Computed values

formula; space group; system; method; remark; result; lab value
sodium calcium tantalum nitride NaCaTa2N4; R-3m, No. 166; (0001) facet; PBEsol; -; work function 2.59 eV; -
thallium titanium oxide Tl2TiO5; Pnma, No. 62; gap: HSE06, wavelength: 589, thickness: 500; r2SCAN; -; theoretical Kane energy of the transition across the least direct gap 0.00 eV; -
monoclinic nickel tungstate; -; -; r²SCAN+rVV10; -; bulk modulus 182 GPa; bulk modulus 137 GPa (monoclinic wolframite, powder, high-pressure synchrotron XRD)
calcium cadmium oxide Ca2CdO3; C2/m, No. 12; -; an optimally tuned hybrid (PBE-based); -; "tuned share of exact exchange at short range 24.6 %; spread of the Wannier function that it's tuned on 1.20 Å²"; -
Bi1 C9 Co3 O9; P6_3mc, No. 186; neutral vacancy on the O sublattice; r²SCAN+rVV10; -; change of the net moment by a vacancy 0.00 μB; -
manganese molybdenum nitride Mn3MoN4; I-42m, No. 121; -; r2SCAN; -; "shear modulus 51 GPa; Young's modulus 136 GPa"; -
thorium scandium bismuth selenide Th2ScBi2Se; P-3m1, No. 164; -; r²SCAN+rVV10; -; volume 28.8 Å³ per atom; -
Co2 O6 Sb1 Ta1; P2_1, No. 4; -; r²SCAN+U+rVV10; -; bulk modulus 161 GPa; -
ScRu3Be2Al6 intermetallic; P6/mmm, No. 191; -; r2SCAN; -; formation energy -0.54 eV per atom; -
Ba7ThTa15MoO48; P3; -; r2SCAN; the magnetic order is undecided; magnetic moment 0.04 μB per atom; -
KBiO3 (potassium bismuthate); R-3c, No. 167; -; r2SCAN; -; formation energy -1.29 eV per atom; -
HfV2O7 (hafnium pyrovanadate); P2_1, No. 4; -; r2SCAN; -; "density 4.38 g/cm³; cohesive energy 6.45 eV/atom"; -
Ga1 Ge5 Na1 Ni34 Zn23; Cmmm, No. 65; -; r2SCAN; -; "density 8.81 g/cm³; energy above competing phases 40 meV/atom; cohesive energy 3.59 eV/atom; states at Fermi level 0.37 per eV per atom"; -
Ca8Ta16O31; Pm; (001) surface; r2SCAN; may be polar; surface energy 1.32 J/m²; -
zinc palladium tin oxide Zn15PdSn8O32; C2/m, No. 12; -; r²SCANh; -; magnetic moment 0.00 μB per atom; -
cesium sodium bismuth bromide Cs2NaBiBr6; Fm-3m, No. 225; -; HSE06; -; "theoretical least direct gap 4.10 eV; theoretical band gap with spin-orbit coupling 3.11 eV"; -
Ho6Ni13Ga3 intermetallic; P-3m1, No. 164; -; r2SCAN; -; formation energy -0.49 eV per atom; -
calcium beryllium antimonide CaBe2Sb2; P-3m1, No. 164; -; HSE06; -; "theoretical least direct gap 1.61 eV; theoretical band gap with spin-orbit coupling 0.50 eV"; -
vanadium rhenium silicide VReSi4; P6_422, No. 181; H interstitial defect; r2SCAN; -; "binding energy of one added H atom -2.16 eV; volume that one added H atom takes up 4.1 Å³; change of the cell's net moment with one H atom added 0.96 μB"; -
magnesium titanium nitride MgTi2N; P-3m1, No. 164; -; r2SCAN; -; formation energy -1.02 eV per atom; -
GeS2 (germanium disulfide); I2_13, No. 199; (211) facet; r²SCAN+rVV10; -; surface energy 0.32 J/m²; -
yttrium aluminum nitride Y4AlN3; P6_3/mmc, No. 194; -; r2SCAN; -; formation energy -1.51 eV per atom; -
Bi2 La1 N1 O3; P2_1/m, No. 11; -; r²SCAN+rVV10; -; magnetic moment 0.00 μB per atom; -
CaLaAlHfO6; P21; -; r2SCAN; -; "density 6.69 g/cm³; energy above competing phases 40 meV/atom; cohesive energy 6.90 eV/atom"; -